Calculated properties

VCoGa2 [P4/mmm] was studied in PBEsol, where its computed band-gap energy equals 0.00 eV.
rhombohedral Sr<sub>2</sub>AuO<sub>2</sub>Br [R-3m] was studied in SG4, where its mean clamped-ion dielectric constant equals 3.942, its n<sub>∞</sub> (orientational average) equals 1.985 and its optical anisotropy Δn (n<sub>e</sub> − n<sub>o</sub>) equals -0.002.
tetragonal CaRu<sub>2</sub>GeP [I4mm] was studied in r2SCAN, where its cell volume per atom equals 16.9 A^3/atom.
cubic Ba<sub>2</sub>ZrPdO<sub>6</sub> [Fm-3m] was studied in r2SCAN (remark: doubtful), where its electron effective mass equals 0.38 m_0.
tetragonal SrCdSn<sub>2</sub>P<sub>4</sub> [I-4] was studied in r2SCAN (remark: without LO-TO splitting), where its highest Γ-point phonon frequency equals 350 cm⁻¹.
Within PET-OMAD-S (machine-learned potential), orthorhombic GaIn<sub>2</sub>BP<sub>4</sub> [Amm2] is found to have a cell volume per atom of 20.1 A^3/atom.
orthorhombic ordered Sc<sub>0.5</sub>In<sub>0.5</sub>N [Pmmn] (-3% axial strain along [001] at fixed cross-section) was studied in WC, where its computed band-gap energy equals 1.77 eV.
GeO [P213] was studied in PBEsol, where its cell volume per atom equals 14.1 A^3/atom.
hexagonal RbInPH [P6<sub>3</sub>mc] was studied in PBEsol (remark: doubtful), where its ε<sub>s</sub> equals 10.1.
tetragonal InScTe [P4/nmm] was studied in LDA, where its DOS within ~0.4 eV of E<sub>F</sub> equals 0.792 states/eV per atom.
BaSr2Cu6Al3 [C2/m] was studied in PBEsol, where its heat of formation equals -0.20 eV atom⁻¹.
Within r²SCAN+rVV10, orthorhombic CoAg<sub>7</sub> [Fmmm] is found to have a magnetic moment of 0.00 Bohr magnetons per atom.
tetragonal MnCdTe<sub>2</sub> [P-4m2] was studied in PBEsol+U, where its cell volume per atom equals 33.3 A^3/atom.
AgCuGa2S2Te2 [C2] was studied in PBEsol, where its computed E<sub>g</sub> (direct) equals 0.297 eV.
orthorhombic BaAl<sub>2</sub>O<sub>4</sub> [Ama2] was studied in DD-RSH-CAM, where its computed band-gap energy equals 7.77 eV. Experimentally, BaAl2O4 (P63) has an optical gap of 6.5 eV (roughly, at 10 K, by ultraviolet excitation spectroscopy, on a powder).
Within rev-vdW-DF2, orthorhombic ordered In<sub>0.5</sub>Ga<sub>0.5</sub>As<sub>0.25</sub>Sb<sub>0.75</sub> [Pmm2] (ε<sub>biax</sub> = +1% in the (100) plane) is found to have an elastic strain energy of 1.446 meV atom⁻¹ and an average in-plane stress (σ<sub>xx</sub> + σ<sub>yy</sub>)/2 (tensile > 0) of 0.803 GPa.
RbTlS [P3m1] was studied in LDA, where its heat of formation equals -0.77 eV atom⁻¹.
Within r2SCAN, tetragonal ordered Mg<sub>0.25</sub>Cd<sub>0.25</sub>Zn<sub>0.5</sub>Te [P-42m] is found to have an ε<sub>s</sub> of 9.8.
orthorhombic Ca<sub>2</sub>MgSe<sub>3</sub> [Immm] was studied in EV93, where its mean clamped-ion dielectric constant equals 5.596 and its n<sub>∞</sub> (orientational average) equals 2.366.
Within r2SCAN, monoclinic GeSn<sub>4</sub>C [Cm] is found to have a lowest optical phonon frequency at Γ (imaginary shown as negative) of 39.70 cm⁻¹.
ZrCuSi2 [P4/nmm] (on the lattice of ZrCuGe2) was studied in PBEsol, where its lowest optical phonon frequency at Γ (imaginary shown as negative) equals 130.8 cm⁻¹.
HgBe3S2Se2 [Pmm2] was studied in PET-OMat-S (machine-learned potential) (remark: without LO-TO splitting), where its highest Γ-point phonon frequency equals 587 cm⁻¹.
orthorhombic In<sub>3</sub>BSbAs<sub>3</sub> [Amm2] was studied in r2SCAN, where its heat of formation equals -0.09 eV atom⁻¹.
Within HSE06, Na2CsNbO4 [I-42m] (-1% biaxial strain in the (001) plane) is found to have a computed band-gap energy of 5.44 eV.